Calculated properties

* LaNi12B6 [Cmc21]: DFT (r2SCAN) E_coh 5.49 eV atom⁻¹
* β-silver(I) iodide: OFR2 formation energy -0.2 eV atom⁻¹ [lab value: formation enthalpy -62 kJ/mol, or -0.32 eV per atom (at 298 K, from a thermochemical table)]
* NaClO3 [P213]: vdW-DF3-opt2 shear modulus (isotropic average) 16.4 GPa, tensile modulus (isotropic) 41.8 GPa, ν_iso 0.277, elastic modulus C11 60.4 GPa, elastic modulus C12 16.6 GPa, elastic modulus C13 16.6 GPa [lab value: shear modulus 13.8 GPa (cubic, 298 K, Hill average of single-crystal constants, ultrasonic pulse), Poisson's ratio 0.277 (cubic, 298 K, Hill average of single-crystal constants, resonance), C11 49.9 GPa (single crystal, 293 K, ultrasonic), C12 14.2 GPa (cubic, single crystal, 298 K)]
* X2-yttrium monosilicate: r2SCAN0 calculated bandgap 7.6 eV [lab value: optical gap 6.69 eV (8 K)]
* L12 uranium trialuminide: hybrid DFT (HSE06) (remark: in its own antiferromagnetic order) total magnetic moment per atom 0.0 μ_B/atom
* La₃Se₄ [No. 220]: revPBE+D3 cell parameter a 8.938 Å [lab value: a = 9.06 Å (diffraction)]
* FeSi2 [Cmce]: optB88-vdW formation energy -0.3 eV atom⁻¹ [lab value: formation enthalpy -18.6 kcal/mol, or -0.269 eV/atom (298 K)]
* Ag₂RbSbS₄ [No. 154]: r2SCAN+D4 formation energy -0.5 eV atom⁻¹